First-principles data

Crystal  Space group  System  Theory  Remark  Result  lab value
monoclinic TiSiO4  P2, no. 3  +4.5% shear deformation between [100] and [001]  GGA-PBEsol  -  mean distance to the nearest neighbour 1.676 Å; shortest distance from O to its first shell of neighbours 1.624 Å; longest distance from O to its first shell of neighbours 1.820 Å  -
monoclinic Mg5SnO6 (magnesium tin oxide)  C2/m, no. 12  -  GGA-PBE  -  formation energy -2.28 eV per atom  -
rhombohedral Pt4As7Sb  R3, no. 146  -  DFT-LDA  doubtful: it includes the strain energy of another functional's geometry  formation energy -0.47 eV per atom  -
monoclinic AgCrHfS4 (silver chromium hafnium sulfide)  P2/m, no. 10  uniaxial strain ∥ [100]: -0.8%  PET-OMat-S (machine-learned potential)  -  energy relative to the unstrained cell 0.389 meV/atom; uniaxial stress, positive in tension -0.757 GPa  -
trigonal SnSiNSb  P3m1, no. 156  pressurized to 6 GPa  DFT-LDA  -  volume 20.8 Å³ per atom  -
orthorhombic intermetallic MgAg  Cmcm, no. 63  -  PET-MAD-S 1.6 (machine-learned potential)  -  volume 18.8 Å³ per atom  MgAg (Pm-3m): volume 16.85 Å³/atom (diffraction)
Ga3AlP4  Pmm2  -  HSE06@PBE  -  theoretical smallest direct gap 2.281 eV  -
tetragonal CuGa5Se8 (copper gallium selenide)  P-42m, no. 111  uniaxial strain ∥ [110]: -1.2%  GGA-PBEsol  -  mean transverse strain 0.272 %  -
rhombohedral NbInCGe  R3m, no. 160  -  DFT-LDA  doubtful: it includes the strain energy of another functional's geometry  formation energy 0.42 eV per atom  -
NiSi2  Fm-3m  -  PW91  -  density of states within about 0.2 eV of the Fermi level 0.294 states/eV per atom; mean Fermi velocity 6.703 10⁵ m/s  -
cubic SbZn3  Pm-3m, no. 221  lattice fixed to that of TiZn3  GGA-PBEsol  doubtful  mean Fermi velocity 12.64 10⁵ m/s  -
orthorhombic AuAsSn2O6  Pmm2, no. 25  -  GGA-PBE  -  volume 13.7 Å³ per atom  -